DFT results

| Formula | Space group | Case | lab value | Theory | Remark | Result |
|---|---|---|---|---|---|---|
| cubic Ba₂IrO₆Zn | Fm3̄m | +1% biaxial strain in the (001) plane | - | DFT (LDA) | not the ground state | electronic density of states near the Fermi level (within about 0.2 eV) 0.649 states/eV per atom; spin polarization near E_F 16.98 %; highest spin moment of any atom 0.946 μB |
| orthorhombic Mo₅Pt | Cmmm | on the lattice of V5Pt | - | DFT-r2SCAN | - | electronic density of states near the Fermi level (within about 0.2 eV) 0.917 states/eV per atom; unscreened plasma energy averaged over polarisation directions 5.734 eV; direction-averaged ρλ 7.241 10⁻¹⁶ Ω m² |
| orthorhombic GePdY₂ | Amm2 | - | - | r2SCAN-L | - | electronic density of states near the Fermi level (within about 0.2 eV) 0.474 states/eV per atom; mean Fermi velocity ⟨v_F⟩ 3.552 10⁵ m/s |
| tetragonal GaHf₂Nb | P4/mmm | - | - | DFT (LDA) | - | electronic density of states near the Fermi level (within about 0.2 eV) 0.958 states/eV per atom; mean Fermi velocity ⟨v_F⟩ 3.618 10⁵ m/s |
| tetragonal Al₂At₃ | I4₁/amd | on the lattice of Tl2At3 | - | DFT-HSE06 | doubtful: the k-mesh, or the interpolation on it, may be too coarse | electronic density of states near the Fermi level (within about 0.2 eV) 0.192 states/eV per atom |
| Au2Al | Cmc21 | - | - | rVV10 | - | electronic density of states near the Fermi level (within about 0.2 eV) 0.295 states/eV per atom |
| tetragonal AuCu₄ | I4/m | - | - | DFT (LDA) | - | electronic density of states near the Fermi level (within about 0.2 eV) 0.281 states/eV per atom |
| tetragonal Co₄NiSc₅ | P4/mmm | +0.8% uniaxial strain along [100] | - | rMS-RPBEl | - | electronic density of states near the Fermi level (within about 0.2 eV) 0.432 states/eV per atom; spin polarization near E_F 28.69 %; highest spin moment of any atom 1.012 μB |
| tetragonal AgHfPtZn | I4̄m2 | on the lattice of HfRhPtZn | - | r2SCAN+SOC | - | electronic density of states near the Fermi level (within about 0.2 eV) 0.468 states/eV per atom; mean Fermi velocity ⟨v_F⟩ 4.146 10⁵ m/s |
| CsCl-type RuTi | - | -4.5% uniaxial strain along [111] | - | DFT-PBEsol | - | electronic density of states near the Fermi level (within about 0.2 eV) 0.255 states/eV per atom; mean Fermi velocity ⟨v_F⟩ 7.382 10⁵ m/s; total energy per atom referenced to zero strain 24.42 meV atom⁻¹; σ (uniaxial, tension positive) -12.85 GPa |
| cubic O₃Re | Pm3̄m | - | plasma energy = 5.5 eV (by Drude analysis of optical data, on a bulk sample) | DFT (LDA) | - | electronic density of states near the Fermi level (within about 0.2 eV) 0.213 states/eV per atom; mean Fermi velocity ⟨v_F⟩ 8.908 10⁵ m/s; unscreened plasma energy averaged over polarisation directions 5.814 eV; direction-averaged ρλ 12.96 10⁻¹⁶ Ω m² |
| cubic Ba₂MgSr | F4̄3m | - | - | WC | doubtful | electronic density of states near the Fermi level (within about 0.2 eV) 1.203 states/eV per atom; mean Fermi velocity ⟨v_F⟩ 2.633 10⁵ m/s |
| rhombohedral GaNTi₂ | R3̄m | - | - | DFT-r2SCAN | - | electronic density of states near the Fermi level (within about 0.2 eV) 0.411 states/eV per atom; mean Fermi velocity ⟨v_F⟩ 3.445 10⁵ m/s; unscreened plasma energy averaged over polarisation directions 3.788 eV; Drude ħω_p (ab-plane component) 3.810 eV; intraband plasma frequency ω_p (E ∥ c) 3.743 eV; direction-averaged ρλ 15.31 10⁻¹⁶ Ω m² |
| trigonal C₄MoSi₃ | P3m1 | - | - | DFT-HSE06 | - | electronic density of states near the Fermi level (within about 0.2 eV) 0.124 states/eV per atom |
| GaAl2PBi2 | P3m1 | on the lattice of GaAl2PSb2 | - | DFT-PBEsol | - | electronic density of states near the Fermi level (within about 0.2 eV) 0.090 states/eV per atom |
| trigonal SSe₃Sn₃Te₂ | P3m1 | on the lattice of Pt3SSe3Te2 | - | HSE06+D3(BJ) | doubtful: it relaxed to a cell whose proportions differ from the given one's by over 8% | electronic density of states near the Fermi level (within about 0.2 eV) 0.242 states/eV per atom |
| Cu2AuZn3 | P4/mmm | - | - | DFT-HSE06 | - | electronic density of states near the Fermi level (within about 0.2 eV) 0.215 states/eV per atom |
| tetragonal Ag₂Rh₃Zn | P4/mmm | - | - | r2SCAN+SOC | - | electronic density of states near the Fermi level (within about 0.2 eV) 1.110 states/eV per atom; highest spin moment of any atom 0.956 μB; maximum on-site orbital magnetic moment (absolute value) 0.100 μB |
| tetragonal Ag₂LaMg₂ | I4/mmm | - | - | DFT-HSE06 | - | electronic density of states near the Fermi level (within about 0.2 eV) 0.592 states/eV per atom |
| HfNiGa | I4mm | - | - | DFT-r2SCAN | - | electronic density of states near the Fermi level (within about 0.2 eV) 0.731 states/eV per atom; mean Fermi velocity ⟨v_F⟩ 3.841 10⁵ m/s; unscreened plasma energy averaged over polarisation directions 4.768 eV; Drude ħω_p (ab-plane component) 4.849 eV; intraband plasma frequency ω_p (E ∥ c) 4.601 eV; direction-averaged ρλ 9.611 10⁻¹⁶ Ω m² |
| NiGe | P4/nmm | -1.5% biaxial strain in the (110) plane | - | DFT (LDA) | - | electronic density of states near the Fermi level (within about 0.2 eV) 0.329 states/eV per atom; mean Fermi velocity ⟨v_F⟩ 5.616 10⁵ m/s |
| rhombohedral AgCu₃Ni | R3m | - | - | DFT-HSE06 | - | electronic density of states near the Fermi level (within about 0.2 eV) 0.248 states/eV per atom; spin polarization near E_F -9.91 %; highest spin moment of any atom 1.168 μB |
| trigonal Se₆SnTaZr | P3m1 | - | - | DFT (LDA) | - | electronic density of states near the Fermi level (within about 0.2 eV) 0.306 states/eV per atom |
| tetragonal CaCoGe₂Mn | I4̄m2 | +0.5% biaxial strain in the (001) plane | - | DFT-PBEsol | - | electronic density of states near the Fermi level (within about 0.2 eV) 0.521 states/eV per atom; spin polarization near E_F -22.18 %; highest spin moment of any atom 2.398 μB; total energy per atom referenced to zero strain 0.395 meV atom⁻¹; average in-plane normal stress (+ tensile, − compressive) 0.684 GPa |